Crystal  Space group  Theory  Remark  Volume [Å³/atom]  lab value
SrNiO3  P63mc  PET-OMAD-S+D3(BJ) (machine-learned potential)  -  11.4  -
MgZnGeSiO₆  Cc, monoclinic  DFT-r2SCAN  -  11.0  -
SnGe₃STe₂Se  P1, triclinic  SevenNet-l3i5 (machine-learned potential)  -  27.1  -
Ca₂MgHg₃O₆  C2/m, monoclinic  revPBE0  -  16.4  -
trirutile zinc tantalate  -  DFT-PBEsol  -  11.5  ZnTa2O6 (Pbcn): volume 11.32 Å³/atom (diffraction)
AlGa₇P₄As₄  P1̄, triclinic  DFT-PBEsol  -  17.7  -
BiAsS₃  Pnma, orthorhombic  DFT (LDA)  -  21.9  -
Ta3NbO6  P-1  DFT-PBEsol  -  13.5  -
Pb2Ge8Se3STe6  Cm  PET-OMAD-S (machine-learned potential)  -  25.5  -
NiCuAl₃  R3m, rhombohedral  DFT-r2SCAN  -  13.4  -
SnGe₃C  Cm, monoclinic  DFT-PBEsol  -  19.7  -
KAuC₂  C2/m, monoclinic  DFT-HSE06  -  24.4  -
BaSrPtZn  R3m, rhombohedral  DFT-PBEsol  -  33.8  -
Be₆CdHgS₈  F4̄3m, cubic  DFT-r2SCAN  -  17.0  -
Mn₂Fe₅Co  P6̄m2, hexagonal  DFT-r2SCAN  doubtful  12.7  -
Ca₂Cu₂Sn  C2/c, monoclinic  r2SCAN+rVV10  -  21.6  -
Ni₂CuAl₄  R3̄m, rhombohedral  DFT-PBEsol  -  13.3  -
YWO₄  Cmmm, orthorhombic  DFT-r2SCAN  -  13.0  -
Pt₇Zn₂  P3̄1m, trigonal  DFT-PBEsol  -  14.6  -
titanium(II) sulfide (TiS)  P6₃/mmc, hexagonal  PET-OMat-S (machine-learned potential)  -  14.8  volume 15.18 Å³/atom (diffraction)
barium iridate (BaIrO₃)  P6₃mc, hexagonal  DFT-r2SCAN  -  14.9  BaIrO3 (Pm-3m): volume 13.79 Å³/atom (diffraction)
Fe₆PdNi₅  Cmmm, orthorhombic  DFT-r2SCAN  -  11.6  -
GeSi3  I-42d  DFT-r2SCAN  -  20.7  -
Sr₃Zr₂PbO₉  P3̄m1, trigonal  DFT-r2SCAN  -  14.6  -
Mg₂Cd₂S₃Se  Pmmm, orthorhombic  DFT-PBEsol  -  19.5  -
MgCo₂B₂  I4/mmm, tetragonal  DFT-PBEsol  -  9.6  -
LaAuCuGa₂  P4/nmm, tetragonal  DFT-PBEsol  -  18.9  -
Nb₃V₃Pt₂  R32, rhombohedral  MACE-MPA-0 (machine-learned potential)  -  15.8  -
NbW2Mo3  Cmmm  r2SCAN+D3(BJ)-ATM  -  16.0  -
Ti₃MoZn₂  Cmmm, orthorhombic  DFT-PBEsol  -  15.1  -
Ga5AlPNAs4  Cm  PET-OMat-S (machine-learned potential)  -  20.9  -
Ga2AlN2P  C2  DFT-PBEsol  doubtful: it relaxed to a cell whose proportions differ from the given one's by over 8%  13.7  -